Simulation summary

Crystal & Symmetry & System & Functional & Volume [Å³/atom] & observed \\
\hline
orthorhombic ZrTiCrN$_3$ & Imm2 & (001) plane strained biaxially by -2% & SevenNet-0 (machine-learned potential) & 10 & - \\
AgInSe2 & R-3m & - & LDA & 21 & AgInSe2 (I-42d): volume 27.27 Å³/atom (diffraction) \\